Experimentally, FePt (P4/mmm) has an ordered moment of 2.8 μB (for Fe, by neutron diffraction, on a bulk sample). When L10 FePt (P4/mmm) is calculated with AM05, the electronic density of states near the Fermi level (within about 0.2 eV) is 0.651 states/eV per atom, the mean Fermi velocity ⟨vF⟩ is 4.999 10⁵ m/s, the spin polarization near EF is -36.04 % and the maximum site-projected spin moment is 2.831 Bohr magnetons.
We ran MACE-MPA-0 (machine-learned potential) on InGa3P3Bi (R3m, rhombohedral) and found that its mean atomic volume is 24.3 Å³/atom.
We ran r2SCAN+SOC on V2Ir3Sn (P4/mmm, tetragonal) and found that its E_f is -0.29 eV atom⁻¹.
When B2PAs (Pmc2_1, orthorhombic) (biaxial ε∥ = +2.4%, (001) plane) is calculated with HSE06, the lowest zone-centre optic mode frequency (negative when imaginary) is 145.8 cm⁻¹.
We ran SG4 on Ca3AlO (Pm-3m, cubic) and found that its mean atomic volume is 22.1 Å³/atom.
When Mn3Ga (Fm-3m, cubic) is calculated with r2SCAN, the E_f is -0.18 eV atom⁻¹.
When Cs2GeCl5Br (I4mm, tetragonal) (under uniaxial strain of -0.8% in the [110] direction) is calculated with PBEsol, the mean atomic volume is 30.3 Å³/atom.
When K2LiAs (R3m) is calculated with PET-MAD-S 1.6 (machine-learned potential), the single-crystal elastic constant C44 is 9.20 GPa, the ν (Hill average) is 0.212, the polycrystalline longitudinal elastic wave velocity vl is 3.360 km s⁻¹, the polycrystalline transverse sound velocity is 2.032 km s⁻¹ and the Debye temperature from elastic constants is 215.6 K.
When Pt6SiGe3 (C2/m, monoclinic) (under uniaxial strain of +1.6% in the [100] direction) is calculated with vdW-DF2, the mean atomic volume is 18.2 Å³/atom.
We ran HSE06 on NaLiTlSb (R3m) (remark: doubtful: it includes the strain energy of another functional's geometry) and found that its E_f is -0.36 eV atom⁻¹.
When CaCu2Zn3 (P6/mmm, hexagonal) is calculated with vdW-DF2, the calculated VBM–CBM gap is 0.00 eV.
When GdNi4Sn (Cmmm, orthorhombic) is calculated with PBEsol, the calculated VBM–CBM gap is 0.00 eV.